DFT results

CsNiH2PO5 (P21) | a learned potential, on a structure that the potential relaxed and DFT didn't | volume of the MLFF-optimized structure without DFT optimization: 14.18 Å3/atom | MLIP formation energy (MLIP-relaxed structure, no DFT relaxation): -1.844 eV/atom | machine-learned force field energy above the hull of competing phases (MLFF-optimised geometry, not optimised by DFT): 70 meV atom⁻¹
AgAu$_{6}$Gd (Fm$\bar{3}$m) | a learned potential, on a structure that the potential relaxed and DFT didn't | volume of the MLFF-optimized structure without DFT optimization: 18.04 Å3/atom | MLIP formation energy (MLIP-relaxed structure, no DFT relaxation): -0.216 eV/atom | machine-learned force field energy above the hull of competing phases (MLFF-optimised geometry, not optimised by DFT): 126 meV atom⁻¹
CoGaLi$_{2}$Si (R3m) | a learned potential, on a structure that the potential relaxed and DFT didn't | volume of the MLFF-optimized structure without DFT optimization: 12.41 Å3/atom | MLIP formation energy (MLIP-relaxed structure, no DFT relaxation): -0.307 eV/atom | machine-learned force field energy above the hull of competing phases (MLFF-optimised geometry, not optimised by DFT): 97 meV atom⁻¹
B$_{2}$GeIr$_{3}$Mn$_{3}$ (P$\bar{6}$2m) | a learned potential, on a structure that the potential relaxed and DFT didn't | volume of the MLFF-optimized structure without DFT optimization: 12.77 Å3/atom | MLIP formation energy (MLIP-relaxed structure, no DFT relaxation): -0.235 eV/atom | machine-learned force field energy above the hull of competing phases (MLFF-optimised geometry, not optimised by DFT): 103 meV atom⁻¹
Y2PtSn (P21/m) | a learned potential, on a structure that the potential relaxed and DFT didn't | volume of the MLFF-optimized structure without DFT optimization: 24.32 Å3/atom | MLIP formation energy (MLIP-relaxed structure, no DFT relaxation): -1.089 eV/atom | machine-learned force field energy above the hull of competing phases (MLFF-optimised geometry, not optimised by DFT): 6 meV atom⁻¹
Mg$_{3}$Ru$_{5}$Sb$_{3}$ (P3m1) | a learned potential, on a structure that the potential relaxed and DFT didn't | volume of the MLFF-optimized structure without DFT optimization: 16.40 Å3/atom | MLIP formation energy (MLIP-relaxed structure, no DFT relaxation): -0.219 eV/atom | machine-learned force field energy above the hull of competing phases (MLFF-optimised geometry, not optimised by DFT): 81 meV atom⁻¹
Rh$_{4}$Sb$_{13}$Y$_{9}$Zr$_{4}$ (Imm2) | a learned potential, on a structure that the potential relaxed and DFT didn't | volume of the MLFF-optimized structure without DFT optimization: 25.63 Å3/atom | MLIP formation energy (MLIP-relaxed structure, no DFT relaxation): -1.211 eV/atom | machine-learned force field energy above the hull of competing phases (MLFF-optimised geometry, not optimised by DFT): 37 meV atom⁻¹
Li3CrN3 (C2221) | a learned potential, on a structure that the potential relaxed and DFT didn't | volume of the MLFF-optimized structure without DFT optimization: 10.00 Å3/atom | MLIP formation energy (MLIP-relaxed structure, no DFT relaxation): -0.458 eV/atom | machine-learned force field energy above the hull of competing phases (MLFF-optimised geometry, not optimised by DFT): 160 meV atom⁻¹
Li2Cu5Si3 (Amm2) | a learned potential, on a structure that the potential relaxed and DFT didn't | volume of the MLFF-optimized structure without DFT optimization: 12.02 Å3/atom | MLIP formation energy (MLIP-relaxed structure, no DFT relaxation): -0.072 eV/atom | machine-learned force field energy above the hull of competing phases (MLFF-optimised geometry, not optimised by DFT): 89 meV atom⁻¹
CsB2F7 (C2) | a learned potential, on a structure that the potential relaxed and DFT didn't | volume of the MLFF-optimized structure without DFT optimization: 17.70 Å3/atom | MLIP formation energy (MLIP-relaxed structure, no DFT relaxation): -3.172 eV/atom | machine-learned force field energy above the hull of competing phases (MLFF-optimised geometry, not optimised by DFT): 14 meV atom⁻¹
CoNSr (Cmcm) | a learned potential, on a structure that the potential relaxed and DFT didn't | volume of the MLFF-optimized structure without DFT optimization: 18.61 Å3/atom | MLIP formation energy (MLIP-relaxed structure, no DFT relaxation): -0.468 eV/atom | machine-learned force field energy above the hull of competing phases (MLFF-optimised geometry, not optimised by DFT): 27 meV atom⁻¹
BiFeO$_{3}$ (Pcca) | a learned potential, on a structure that the potential relaxed and DFT didn't | volume of the MLFF-optimized structure without DFT optimization: 14.03 Å3/atom | MLIP formation energy (MLIP-relaxed structure, no DFT relaxation): -1.444 eV/atom | machine-learned force field energy above the hull of competing phases (MLFF-optimised geometry, not optimised by DFT): 24 meV atom⁻¹ [experiment: BiFeO3 (R3c): volume = 12.40 Å³/atom (10 K, diffraction)]